{"compound": "Mn3W2Cl12", "space_group": "C2/m", "method": "r²SCAN+U+rVV10", "theoretical least direct gap [eV]": 3.66}
{"compound": "Sc-Mg compound ScMg3", "space_group": "Pm-3m, #221", "method": "LDA", "density [g/cm³]": 2.27, "states at Fermi level [per eV per atom]": 0.93}
{"compound": "CuFeF6", "space_group": "R-3", "system": "element: Cu", "method": "PBEsol+U+V", "mean U by linear response [eV]": 8.53, "mean V to the ligands by linear response [eV]": 1.47, "d share of the valence-band top by PBEsol+U+V [%]": 13}
{"compound": "NiAs-type titanium(II) sulfide", "method": "r2SCAN", "volume [Å³ per atom]": 15, "expt.": "volume 15.18 Å³/atom (diffraction)"}
{"compound": "TiCoH3 (titanium cobalt hydride)", "space_group": "Cmcm, #63", "method": "r2SCAN", "largest atomic moment [μB]": 1.00, "magnetisation [T]": 0.00, "size of the spin polarisation at Fermi level [%]": 0.0, "lead of parallel spins over the best other order [meV per magnetic atom]": -28}
{"compound": "Li-Ni-Sn compound Li2NiSn", "space_group": "F-43m, #216", "method": "r2SCAN", "formation energy [eV per atom]": -0.3}
{"compound": "NiGa3S6 (nickel gallium sulfide)", "space_group": "P1, #1", "method": "r2SCAN", "largest atomic moment [μB]": 1.44, "magnetisation [T]": 0.00, "lead of parallel spins over the best other order [meV per magnetic atom]": -52}
{"compound": "NaMnIO6", "space_group": "R-3, #148", "method": "r2SCAN", "volume [Å³ per atom]": 13}
{"compound": "CsBaP (cesium barium phosphide)", "space_group": "F-43m, #216", "method": "r2SCAN", "volume [Å³ per atom]": 42}
{"compound": "ordered ZrSe2.5S0.5", "space_group": "P-1, #2", "method": "r²SCAN+rVV10", "formation energy [eV per atom]": -1.3}
{"compound": "sulvanite Cu3VS4", "space_group": "P-43m, #215", "method": "diffusion Monte Carlo on cohesion (with LDA's fixed nodes)", "cohesive energy by diffusion Monte Carlo [eV per atom]": 3.72}
{"compound": "RaTiS3 (radium titanium sulfide)", "space_group": "C222_1, #20", "method": "r²SCAN+rVV10", "volume [Å³ per atom]": 24}
{"compound": "Mg4Co2TiO8 (magnesium cobalt titanium oxide)", "space_group": "I4/mmm, #139", "method": "r²SCAN+U", "volume [Å³ per atom]": 10}
{"compound": "K3Na3Au2S4 (potassium sodium gold sulfide)", "space_group": "R32, #155", "method": "HSE06", "formation energy [eV per atom]": -1.0}
{"compound": "NaSb3O8", "space_group": "I222", "method": "r2SCAN", "density [g/cm³]": 6.08, "energy above competing phases [meV/atom]": 112, "cohesive energy [eV/atom]": 4.11}
{"compound": "Ba3CaSe4", "space_group": "P3m1", "method": "r2SCAN", "volume [Å³ per atom]": 35}
{"compound": "TlF3 (thallium trifluoride)", "space_group": "Fm-3m, #225", "method": "HSE06", "volume [Å³ per atom]": 11, "expt.": "TlF3 (Pnma): volume 12.25 Å³/atom (diffraction)"}
{"compound": "HfIrGe (hafnium iridium germanide)", "space_group": "Pnma, #62", "method": "PBE", "formation energy [eV per atom]": -0.8}
{"compound": "CaAlAcO4", "space_group": "I4mm", "method": "r2SCAN", "density [g/cm³]": 6.65, "energy above competing phases [meV/atom]": 58, "cohesive energy [eV/atom]": 6.37}
{"compound": "Li9Fe5O14 (lithium iron oxide)", "space_group": "P1, #1", "method": "r²SCAN+U", "density [g/cm³]": 3.93, "energy above competing phases [meV/atom]": 22}
{"compound": "Na2ZnGe", "space_group": "Cmcm", "method": "PBE", "formation energy [eV per atom]": -0.2}
{"compound": "Mn2Fe7Pt3Si8", "space_group": "P4/mmm", "method": "PBE", "formation energy [eV per atom]": -0.4}
{"compound": "Li-Ho-Bi compound Li3Ho3Bi4", "space_group": "I-43d, #220", "method": "PBE", "volume [Å³ per atom]": 24}
{"compound": "Ca2Cu3O4Cl2", "space_group": "I4/mmm, #139", "method": "r2SCAN", "energy above competing phases [meV/atom]": 39}
{"compound": "BOF (boron oxyfluoride)", "space_group": "P2_1, #4", "method": "r²SCAN+D4", "magnetic moment [μB per atom]": 0.0}
{"compound": "CaBe2Se3 (calcium beryllium selenide)", "space_group": "Cmc2_1, #36", "method": "HSE06", "theoretical band gap [eV]": 3.3}
{"compound": "MnB2O4", "space_group": "Pc, #7", "method": "r²SCAN+U", "largest atomic moment [μB]": 4.14, "magnetisation [T]": 0.00}
{"compound": "NaVN2 (sodium vanadium nitride)", "space_group": "R-3m, #166", "method": "PBE", "density [g/cm³]": 4.07, "energy above competing phases [meV/atom]": 184, "cohesive energy [eV/atom]": 4.80, "states at Fermi level [per eV per atom]": 0.02}
{"compound": "TaCI", "space_group": "Pmmn, #59", "method": "r²SCAN+rVV10", "formation energy [eV per atom]": -0.4}
{"compound": "Zr-Fe-Co compound Zr2Fe3Co", "space_group": "R-3m, #166", "method": "r2SCAN", "largest atomic moment [μB]": 2.59, "magnetisation [T]": 0.92, "size of the spin polarisation at Fermi level [%]": 7, "lead of parallel spins over the best other order [meV per magnetic atom]": 95}
{"compound": "ordered PdSe1.5S0.5", "space_group": "P2_1, #4", "method": "r²SCAN+rVV10", "volume [Å³ per atom]": 21}
{"compound": "Tl2NiCoCl6", "space_group": "P4/mmm", "method": "r²SCAN+U+rVV10", "density [g/cm³]": 5.43, "energy above competing phases [meV/atom]": 29}